DFT results

Crystal & Space group & experiment & Method & Cell volume per atom [Å³ per atom] \\
\hline
HgS2Tl2 & P-1, no. 2 & - & DFT (r2SCAN) & 29.5 \\
Al3GaP4 & P-43m, no. 215 & - & hybrid DFT (HSE06) & 20.5 \\
OSi3Y & P-3m1, no. 164 & - & r²SCAN+rVV10 & 18.3 \\
SiSe2 & P-3m1 & SiSe2 (Ibam): volume = 28.25 Å³/atom (diffraction) & HSE06+D3 & 20.1 \\
F6GeTi & R3, no. 146 & - & DFT (r2SCAN) & 15.8 \\
La2Mo2O12TlV & C2/c, no. 15 & - & DFT (r2SCAN) & 14.7 \\
Sr2LaO3 & Immm & - & DFT (r2SCAN) & 17.1 \\
double perovskite Sr2AlTaO6 & Fm-3m & - & hybrid DFT (HSE06) & 11.8 \\
KMnHTe & Cmcm & - & r²SCAN+rVV10 & 25.4 \\
NbS2 & P6_3mc, no. 186 & - & rev-vdW-DF2 & 19.4 \\
LiAlC & F-43m & - & DFT (r2SCAN) & 9.8 \\
BHOXe & R3m, no. 160 & - & r²SCAN+rVV10 & 24.1 \\